ZnSnO2, sheet by GGA-PBE (remark: doubtful) -> ionization energy 4.15 eV
SrRuO3 (I4/mcm), -2.4% biaxial strain in the (001) plane by GGA-PBE -> largest spin moment on one atom 1.270 μB, mean in-plane stress, positive in tension -6.974 GPa; vs lab value: unstrained SrRuO3 (Pnma): ordered moment = 1.4 μB (for Ru, neutron powder diffraction)
CdHF (F-43m) by GGA-PBE -> volume 12.9 Å³/atom
SnSi2O6 (C222) by LDA -> calculated band gap 3.02 eV
Al2SeS (R3m) by PBE+D3(BJ) -> hole mass (harmonic mean over directions) 0.512 m_e
MoSSe, sheet, +2.4% uniaxial strain along a shortest lattice vector by HSE (remark: doubtful) -> ionization energy 5.70 eV
WSTe (R3m) by HSE06@PBE -> calculated band gap 0.92 eV
Li2CaI4 (P-42m) by HSE -> calculated smallest direct gap 5.102 eV
HfZrO3Te (Pmm2) by GGA-PBEsol (remark: without LO-TO splitting) -> highest zone-center phonon frequency 614 cm-1
PbI2, sheet by PET-OMAD-S (machine-learned potential) -> formation energy -0.77 eV/atom
HfTi2VO8 (Cmmm), +1.6% biaxial strain in the (010) plane, other dimensions held by GGA-PBE -> largest spin moment on one atom 0.858 μB
AlIn2GaAs4 (P-42m), uniaxial strain ε = +1.6% along [001] by r²SCAN -> mean transverse strain -0.521 %
NbFeSb (F-43m) by GGA-PBEsol (remark: without LO-TO splitting) -> highest zone-center phonon frequency 274 cm-1
Fe2CrCGe (Cmcm) by GGA-PBE -> net magnetic moment 0.55 μB/atom
Sn3N2P2 (P2_1/m) by PET-OMat-S (machine-learned potential) (remark: without LO-TO splitting) -> highest zone-center phonon frequency 719 cm-1
Na3Li2F5 (I4/mmm) by GGA-PBEsol -> lattice constant a 3.167 Å, lattice constant c 21.68 Å, density 2.715 g/cm³, mean distance to the nearest neighbour 2.051 Å
TiTaSiGe (Pmmm), (001) in-plane biaxial strain of +2.25%, no out-of-plane cell relaxation by LDA -> density of states within about 0.2 eV of the Fermi level 0.502 states/eV per atom
ZrTeSe (P3m1) by r²SCAN (remark: doubtful: it includes the strain energy of another functional's geometry) -> formation energy -1.29 eV/atom
Ga3P2As (P3m1) by GGA-PBEsol -> shear modulus (Hill average) 49.79 GPa, Young's modulus (Hill average) 123.6 GPa, elastic constant C11 154.6 GPa, elastic constant C12 46.97 GPa, elastic constant C13 37.24 GPa
Lu8Te (P-62m), -2% uniaxial strain along [11-20] by r²SCAN -> volume 28.1 Å³/atom; vs lab value: unstrained Lu8Te (P-62m): volume = 28.74 Å³/atom (diffraction)
SiGe (P-3m1), -1.2% biaxial strain in the (0001) plane by GGA-PBEsol -> energy relative to the unstrained cell 4.074 meV/atom, mean in-plane stress, positive in tension -2.546 GPa
SrAg2Si2 (I4/mmm), at p = 3 GPa by GGA-PBE -> density of states within about 0.2 eV of the Fermi level 0.287 states/eV per atom
columbite TiO2, uniaxial strain ε = +1.6% along [001] by GGA-PBEsol -> lattice constant a 4.511 Å, lattice constant b 5.478 Å, lattice constant c 4.964 Å, density 4.325 g/cm³, mean distance to the nearest neighbour 1.876 Å, shortest distance from O to its first shell of neighbours 1.876 Å; vs lab value: TiO2 (Pbcn): a = 4.531, b = 5.501, c = 4.906 Å (powder, on the paper's own axes); unstrained TiO2 (α-PbO2 type, Pbcn): density = 4350 kg/m³, or 4.35 g/cm³ (theoretical density from unit cell)
CdZnO2 (R3m), under biaxial strain of -0.5% in the (11-20) plane by PBE+D4 -> volume 14.2 Å³/atom
Cd2FeSiO5 (P4/nmm) by PBE+U -> net magnetic moment 0.44 μB/atom
α-CsCl (Pm-3m) by HSE06@PBE -> calculated band gap 6.64 eV; vs lab value: band gap = 8.3 eV (CsCl type, mostly low-temperature values)
delta2-MoN, uniaxial strain ε = +3% along [11-20] by GGA-PBEsol -> lattice constant c 5.604 Å, density 9.179 g/cm³, mean distance to the nearest neighbour 2.161 Å, shortest distance from N to its first shell of neighbours 2.161 Å, longest distance from N to its first shell of neighbours 2.171 Å, mean transverse strain -0.724 %; vs lab value: unstrained MoN (hexagonal): density = 9.2 g/cm³ (298 K)
Ba3Al2HfO8 (Cm) by GGA-PBEsol -> formation energy -3.06 eV/atom
TiNbB4 (P6/mmm) by LDA -> volume 8.5 Å³/atom
HfMoO5 (Pm), under biaxial strain of -1.5% in the (001) plane by GGA-PBEsol -> lattice constant a 3.853 Å, lattice constant b 3.706 Å, lattice constant c 6.499 Å, density 6.402 g/cm³, mean distance to the nearest neighbour 1.874 Å, shortest distance from O to its first shell of neighbours 1.760 Å
Cs2Ag2TiSe4 (P42/mcm) by LDA -> hole mass (harmonic mean over directions) 0.459 m_e
Ag5Pb2O6 (P-31m), under biaxial strain of -0.5% in the (11-20) plane by PET-OMat-S (machine-learned potential) -> volume 15.8 Å³/atom; vs lab value: unstrained Ag5Pb2O6 (P-31m): volume = 15.03 Å³/atom (diffraction)